* Nb2O5 [#59]: r²SCAN+rVV10 (remark: doubtful: it includes the strain energy of another functional's geometry) energy relative to the Pbam structure -107.5 meV/atom
* Sr3PrMn4O12 [Amm2]: PBE+U energy of formation -2.61 eV/atom
* BiHgK2F6 [#225]: PBEsol theoretical band gap 0.00 eV
* ordered Si0.5Ge0.5 [#164], biaxially strained by +4.5% in the (0001) plane: Tersoff (force field) energy relative to the unstrained cell 49.66 meV/atom, mean in-plane stress, positive in tension 7.722 GPa
* Cr2F3Cl3, isolated sheet, uniaxial strain of +1.6% in the sheet plane, transverse to the shortest primitive vector: PBEsol largest spin moment on one atom 2.717 μB, energy relative to the unstrained cell 1.027 meV/atom, uniaxial stress, positive in tension 0.760 N/m
* B1 ScP: MACE-MPA-0 (machine-learned potential) shear modulus (Hill average) 73.78 GPa, Young's modulus (Hill average) 178.2 GPa, elastic constant C11 239.6 GPa, elastic constant C12 32.59 GPa, elastic constant C44 58.65 GPa
* SiPb [#221]: PBE (remark: doubtful) mean Fermi velocity 12.45 10⁵ m/s
* WSnO5 [#6], +1.5% biaxial (001) strain at constant perpendicular cell length: PBEsol (remark: doubtful) mean electron mass 0.45 m_e
* La2Na2Si3O10 [#139]: PBEsol lowest optical phonon at the zone centre (negative if imaginary) 85.34 cm⁻¹
* WAl2B2 [Imm2], on the lattice of CrAl2B2: PBE (remark: doubtful) density of states within about 0.2 eV of the Fermi level 0.089 states/eV per atom
* ordered AgCl0.8Br0.2 [#139]: GFN1-xTB (tight binding) elastic constant C13 40.63 GPa, elastic constant C33 97.31 GPa, elastic constant C44 1.20 GPa
* TaLiS3 [#161]: r2SCAN density 4.926 g/cm³, mean distance to the nearest neighbour 2.365 Å, lattice constant a 6.280 Å, lattice constant c 16.82 Å, mean distance from the Ta site to its 3 nearest neighbours 2.327 Å
* Ga2Sr [#191]: PBEsol+D3(BJ) density of states within about 0.2 eV of the Fermi level 0.474 states/eV per atom, mean Fermi velocity 5.275 10⁵ m/s
* RhPtNi3Al10 [Pm]: PBEsol density 5.229 g/cm³, mean distance to the nearest neighbour 2.451 Å, lattice constant a 4.992 Å, lattice constant b 4.180 Å, lattice constant c 11.54 Å, β of the conventional cell 101.2 °
* SiSn [Imm2]: PBE lattice constant a 4.248 Å, lattice constant b 4.297 Å, lattice constant c 18.27 Å, density 4.386 g/cm³, mean distance to the nearest neighbour 2.569 Å, shortest distance from Si to its first shell of neighbours 2.465 Å
* Sc3V3Bi2 [Amm2], at 2 GPa: PBEsol (remark: doubtful) density of states within about 0.2 eV of the Fermi level 1.155 states/eV per atom
* Sn2Ge3Si3 [Cm], +0.5% uniaxial strain along [100]: PBE density of states within about 0.2 eV of the Fermi level 0.039 states/eV per atom, energy relative to the unstrained cell 0.204 meV/atom, uniaxial stress, positive in tension 0.584 GPa
* ordered PbS0.5Se0.5 [#25]: HSE03 theoretical smallest direct gap 0.779 eV; vs expt.: PbS0.5Se0.5 (alloy, Fm-3m): band gap = 0.33 eV (300 K)
* Hf2ScNaO6 [#121]: GLLB-SC hole mass (harmonic mean over directions) 1.532 m_e
* Hg4Zn4CuCo [#35], [100] axis strained uniaxially by -3.6%: PBE density of states within about 0.4 eV of the Fermi level 0.296 states/eV per atom, energy relative to the unstrained cell 5.826 meV/atom, uniaxial stress, positive in tension -2.646 GPa
* NbTaLi2Se6 [#148]: SevenNet-l3i5 (machine-learned potential) shear modulus (Hill average) 24.77 GPa, Young's modulus (Hill average) 63.37 GPa, elastic constant C11 69.53 GPa, elastic constant C12 23.58 GPa, elastic constant C13 41.68 GPa, elastic constant C33 92.23 GPa
* ordered Sn0.5Si0.5O2 [#44]: MACE-MPA-0+D3(BJ) (machine-learned potential) (remark: without LO-TO splitting) top optical phonon 1034 cm-1
* CoBa2S2Br2 [#139], FM: PBE volume 27.9 Å³/atom
* Y2GaInN4 [Cm]: PBE volume 13.5 Å³/atom